Simulation summary

Calculations on cubic OsNb3 (Fm-3m) with DFT-r2SCAN yield a V/N of 16.7 Å^3/atom. Experiment gives OsNb3 (Pm-3n) a volume of 16.93 Å³/atom (diffraction). Calculations on orthorhombic TaRhO4 (Cmmm) with DFT-r2SCAN yield a V/N of 11.2 Å^3/atom. Calculations on monoclinic PtCa4O6 (C2/m) with DFT-r2SCAN yield a V/N of 13.7 Å^3/atom. When PtCa4O6 (R-3c) is measured, the volume is 12.87 Å³/atom (296 K, diffraction). With DFT-r2SCAN, we obtain for trigonal PtSrBa2 (P3m1) a V/N of 48.1 Å^3/atom. With DFT-r2SCAN, we obtain for orthorhombic ordered Cs0.5Li0.5H (Cmce) a V/N of 19.5 Å^3/atom. With DFT-PBE, we obtain for ThRu2Si2 (I4/mmm) a V/N of 17.4 Å^3/atom. Calculations on hexagonal caesium cadmium bromide (P63/mmc) with r2SCAN+rVV10 yield a V/N of 33.6 Å^3/atom. In the lab, CsCdBr3 (P63mc) shows a volume of 34.87 Å³/atom (293 K, diffraction). With r2SCAN+rVV10, we obtain for defect chalcopyrite zinc gallium telluride a V/N of 30.1 Å^3/atom. With DFT-r2SCAN, we obtain for YAgTe2 (P-421m) a V/N of 29.9 Å^3/atom. Calculations on ZnNiSb2F16 (P-1) with r2SCAN+rVV10 yield a V/N of 14.4 Å^3/atom. Calculations on InZrF7 (P21) with r2SCAN+rVV10 yield a V/N of 13.4 Å^3/atom. Calculations on Th2Pd2In (P4/mbm) with DFT-r2SCAN yield a V/N of 24.0 Å^3/atom. With r2SCAN+rVV10, we obtain for Tl2CdO2Cl4 (C2/m) a V/N of 21.9 Å^3/atom. Calculations on tetragonal NiNd2Sb2 (P-4m2) with DFT-r2SCAN yield a V/N of 26.8 Å^3/atom. With DFT-r2SCAN, we obtain for C40 tantalum disilicide (P6222) a V/N of 14.4 Å^3/atom. Experiment gives it a volume of 14.47 Å³/atom (diffraction). Calculations on tetragonal RuDySi (P4/nmm) with DFT-r2SCAN yield a V/N of 19.0 Å^3/atom.